1. Li1 N3 Ti2 [C2/m, No. 12]: DFT (r2SCAN) density ρ 4.29 g/cm^3, cohesive energy of the solid 5.81 eV atom⁻¹, total density of states (TDOS) at E_F 0.007 per eV per atom
2. Au1 Ba1 Ge1 [P-6m2, No. 187]: r2SCAN with spin-orbit coupling r2SCAN average energy separation of spin-split bands at the Fermi level 92 meV
3. RaSrHf2O6 [Cmcm]: r2SCAN, of the electrons alone, at long wavelengths index of refraction (n) 2.061, birefringence 0.007
4. Br1 Cl3 Ga1 Na1 [Cm, No. 8]: r2SCAN+rVV10 (remark: without LO-TO splitting) highest optical phonon frequency at Γ 369 cm-1
5. Lu5 Sb1 Te4 [R-3m, No. 166]: DFT (r2SCAN) computed bandgap energy 0.00 eV
6. ordered ZnBr3.5Cl0.5 [C2/c, No. 15]: r2SCAN, of the electrons alone, at long wavelengths birefringence 1.007, index of refraction (n) 2.102
7. Br5 Pt1 Rh1 S1 [P-1, No. 2]: r2SCAN+rVV10 formation energy -0.46 eV atom⁻¹
8. zirconium triiodide [P6_3/mcm, No. 193]: r2SCAN+rVV10 formation energy -1.11 eV atom⁻¹ [experiment: formation enthalpy = -431 kJ/mol (hexagonal)]
9. Hf4Al3 [P6/mmm]: DFT (PBEsol) average linear CTE at 300 K from full quasi-harmonic PBEsol calculations 8.4 10⁻⁶/K, magnitude ratio of negative to positive mode contributions to the CTE at 300 K (PBEsol) 0.0 %
10. L21 Fe2VGa: DFT (r2SCAN) current spin polarisation (positive for majority spin) 0.0 %, smallest principal plasma frequency 3.16 eV, free-carrier plasma frequency along the direction where it is highest 3.16 eV, ρλ figure of merit 19.0 10⁻¹⁶ Ω m², (ρλ)_min (best transport axis) 19.0 10⁻¹⁶ Ω m², resistivity–mean free path product along the least favorable axis 19.0 10⁻¹⁶ Ω m²
11. Au1 C58 Cs7 [P2/m, No. 10], wavelength: 633, thickness: 10: r2SCAN, for the best-conducting or the mean polarisation lowest plasmon energy (best-conducting or mean polarization) 1.95 eV
12. Na3BP2 [R-3c]: DD-r2SCANH computed bandgap energy 3.13 eV
13. NaBC4O8 [Cmcm]: hybrid DFT (HSE06) computed smallest direct gap 5.46 eV
14. Al2 H3 V6 [R32, No. 155]: DFT (r2SCAN) average volume per atom 10.7 Å³/atom
15. Ag2 Cd1 Pd1 [I4/mmm, No. 139]: DFT (PBEsol) average volume per atom 16.6 Å³/atom
16. ScOI [C2/m]: DD-RSH-CAM with spin-orbit coupling computed bandgap energy 3.87 eV
17. magnesium nickel hydride [P-42_1c, No. 114]: DFT (r2SCAN) average volume per atom 9.9 Å³/atom [experiment: Mg2NiH4 (C2/m): volume = 9.81 Å³/atom (diffraction)]
18. Al1 B1 Na2 S4 [I-4, No. 82]: r2SCAN+rVV10 formation energy -1.12 eV atom⁻¹
19. ThCr2Si2-type LaCo2Si2: DFT (r2SCAN) magnetic moment per atom 0.00 Bohr magnetons per atom
20. Ti2InN MAX phase: r2SCAN+rVV10, from the optical spectrum Drude plasma frequency 3.41 eV
21. Ca3 O12 Sc2 Ti3 [Ia-3d, No. 230]: DFT (r2SCAN) r2SCAN high-frequency relative permittivity 3.93
22. thallium pyrovanadate [R-3m, No. 166]: r2SCAN+rVV10 electron effective mass for density of states calculations 3.93 m0, lightest principal electron mass 0.84 m0, electron effective mass in the heaviest direction 25.25 m0, CB to CB+1 separation ΔE at the CBM k-point 0.39 eV, density of states effective mass of holes m_dh 0.60 m0, hole effective mass in the lightest direction 0.44 m0
23. tellurium dioxide [Pbcn, No. 60]: DFT (r2SCAN) density ρ 4.96 g/cm^3, cohesive energy of the solid 3.69 eV atom⁻¹ [experiment: TeO2 (P41212): density = 5.9 g/cm³, cohesive energy = 241.8 kcal/mol]
24. Na1 O8 Pa3 [I4/mmm, No. 139]: r2SCAN+rVV10 frequency of the softest optical mode at the Brillouin-zone center 118 cm-1, maximum zone-center phonon frequency with LO-TO splitting 675 cm-1
25. Cd7 Cl2 Se6 [P-4m2, No. 115]: r2SCAN+rVV10 average volume per atom 28.0 Å³/atom
26. Ag2 Au1 Cu3 I6 [P-4m2, No. 115]: optB86b-vdW magnetic moment per atom 0.00 Bohr magnetons per atom
27. LiPtH2 [P4/mmm]: DFT (r2SCAN) magnetic moment per atom 0.00 Bohr magnetons per atom
28. Ca1 O6 Rb2 Te2 [R-3m, No. 166]: DFT (r2SCAN) average volume per atom 19.4 Å³/atom
29. As2 Au3 K3 [R-3m, No. 166]: DFT (r2SCAN) magnetic moment per atom 0.00 Bohr magnetons per atom
30. Cu1 K1 S2 Te1 Th1 [Cmcm, No. 63], gap: HSE06, wavelength: 589, thickness: 500: r2SCAN with independent particles and HSE06's gap, where absorption reaches 1 per μm absorption onset (α = 1 μm⁻¹) 2.93 eV
31. MgAg2Cd [Fm-3m]: DFT (r2SCAN) ħω_p (r²SCAN) 8.75 eV, r2SCAN resistivity of a square wire of width 8 nm at 300 K 14.8 μΩ·cm, phonon contribution to the resistivity at 77 K (Ziman formula, r2SCAN meta-GGA) 0.93 μΩ·cm, phonon-limited temperature coefficient of resistivity α (r2SCAN, 300 K) 0.35 % per K, Drude mean free time of electrons at 300 K from the r2SCAN functional 14.3 fs, ratio of the largest to the smallest principal resistivity calculated with r2SCAN 1
32. Be1 Ga2 Si1 Sr2 [P-6m2, No. 187]: DFT (r2SCAN) ρ(300 K) 37.5 μΩ·cm